DFT results

Calculations on the (010) face of AgInSn (space group Cm, No. 8) (film 4.3 angstroms in thickness) with PBE yield an average nearest-neighbor distance ⟨dNN⟩ of 2.953 angstrom, a film thickness t from the outermost nuclear positions of 3.834 angstrom and a minimum interatomic distance of 2.919 angstrom.
With PBEsol, we obtain for Ti2NCl (space group P-3m1, No. 164) a cell volume per atom of 12.5 Å^3/atom.
With r2SCAN+rVV10, we obtain for the Bi_Sn defect (next to 3 S and 3 Se) in PbSn2SSe2 (space group P3m1, No. 156) (25% Bi substitution) (remark: doubtful) a total spin magnetic moment of the cell of 0.225 Bohr magnetons and a maximum spin magnetic moment on a single atom of 0.034 Bohr magnetons.
Calculations on MgCdZnO3 (space group P3m1) with PBE yield an a-axis length of 3.138 angstrom and a c-axis lattice parameter of 7.793 angstrom.
Calculations on Hg2ZnTe3 (space group P1) with HSEsol yield a calculated widest gap in the density of states around EF of 0.432 eV and a calculated energy of the lowest unoccupied state relative to the highest occupied state of 0.432 eV.
With PBE0, we obtain for zinc-blende SiGe (space group F-43m) (remark: doubtful: it includes the strain energy of another functional's geometry) a mixing enthalpy (reference states: Ge and Si, both in space group Fd-3m) of 14.50 meV atom⁻¹.
With PBE, we obtain for the (11-20) face of ordered Sn0.25Si0.75 (space group R3m, No. 160) (hydrogen-terminated film, 8.1 Å thick) a slab thickness between the outermost non-H nuclei of 6.377 angstrom and a shortest distance between non-H atoms of 2.361 angstrom.
Calculations on the (11-20) face of ordered AlP0.5As0.5 (space group R3m, No. 160) (film 11.9 angstroms in thickness) with r2SCAN yield an ionisation energy of 5.77 eV.
Calculations on a sheet of Janus PtSSe (N = 4 layers) with rev-vdW-DF2 yield a cleaving energy of 0.51 J m⁻².
With r2SCAN, we obtain for HfVS4 (space group C2/m) a net spin moment of 0.17 μB per atom.
With r2SCAN, we obtain for a sheet of Mo3SeS2Te3 (remark: doubtful) an ionisation energy of 4.68 eV.
Calculations on a (100) film of TaW (≈10 Å thick, Ta → Nb substitution at the outermost Ta sites) with LDA yield a density of electronic states g(E) within roughly 0.2 eV on either side of the Fermi level of 1.293 states/eV per atom.
With LDA, we obtain for a sheet of NbSe2 (space group P6_3/mmc, No. 194) (N = 4 layers) a density of electronic states g(E) within roughly 0.2 eV on either side of the Fermi level of 0.875 states/eV per atom.
Calculations on SiGe2S6 (space group C2) with WC (remark: doubtful: it includes the strain energy of another functional's geometry) yield a formation energy from the elements of -0.35 eV/atom.
With WC, we obtain for the (10-10) face of ZrN (space group P6_3/mmc, No. 194) (film 8.2 angstroms in thickness) a surface energy of 2.49 J m⁻².
With MACE-MPA-0 (machine-learned potential), we obtain for cubic NiP2 a formation energy from the elements of -0.36 eV/atom. As measured, NiP2 (C2/c) has a formation enthalpy of -40 kcal/mol (298 K).
Calculations on the In_Al (q = 0) defect (site 1 of 2) in InAl2GaS6 (space group R3, No. 146) (30 atoms per supercell, pure elements as reference) with PET-OMat-S (machine-learned potential) yield an E_f of 1.32 eV.
Calculations on W4GeSi7 (space group Amm2) with r2SCAN yield an a-axis length of 3.227 angstrom, a lattice parameter b of 6.462 angstrom and a c-axis lattice parameter of 15.70 angstrom.
Calculations on α-Zr (space group P63/mmc) with PBEsol yield a density of electronic states g(E) within roughly 0.2 eV on either side of the Fermi level of 1.013 states/eV per atom.
Calculations on the (11-20) surface of In2PAs (space group P3m1) (4.2 Å film) with HSE06@PBE yield an ionisation energy of 5.81 eV.
Calculations on beta-HgS (space group F-43m) with SCAN yield a cell volume per atom of 25.8 Å^3/atom. As measured, HgS (F-43m) has a volume of 25.05 Å³/atom (diffraction).
Calculations on a neutral Sn vacancy in KRbSn2O3 (space group R-3m) (28-atom cell, from the pure elements) with MACE-MPA-0+D3(BJ) (machine-learned potential) yield an E_f of 2.91 eV.
With LDA, we obtain for Zn2SnGeO6 (space group C2/m, No. 12) an average electron effective mass of 0.22 m0.
With PBE, we obtain for the (10-10) face of Ag2F (space group P-3m1, No. 164) (film 12.5 angstroms in thickness) an electron work function of 4.97 eV.
With rev-vdW-DF2, we obtain for a sheet of SnBiSbTe4 (space group R3m, No. 160) (N = 2 layers) (remark: doubtful) an E_vac − E_CBM of 4.54 eV.
With RPBE, we obtain for the (100) face of PtNiSi2 (space group Pmn2_1, No. 31) (film 7.0 angstroms in thickness) a density of electronic states g(E) within roughly 0.2 eV on either side of the Fermi level of 0.439 states/eV per atom.
Calculations on a sheet of Sb4Se3Te3 (space group Pm) (2 layers) with LDA yield a calculated Eg (direct) of 0.590 eV.
Calculations on the (100) face of Zn5S2Se2Te (space group Imm2, No. 44) (film 6.0 angstroms in thickness) with HSE03 yield an ionisation energy of 5.57 eV.
Calculations on BiI3-type VBr3 with HSE06 yield a maximum spin magnetic moment on a single atom of 1.911 Bohr magnetons.
With LDA, we obtain for Co9Pd5 (space group P3m1, No. 156) (remark: doubtful: it includes the strain energy of another functional's geometry) a formation energy from the elements of 0.12 eV/atom.
With LDA, we obtain for the As_S defect (site 1 of 4) in NbW2MoS8 (space group P-6m2, No. 187) (substituted fraction x = 1/24) (remark: doubtful: it includes the strain energy of another functional's geometry) a substitutional energy of 2.22 eV.
With r2SCAN, we obtain for W2MoSi6 (space group C222, No. 21) (remark: doubtful: so small a gap may close between the k-points) a calculated energy band gap of 0.02 eV.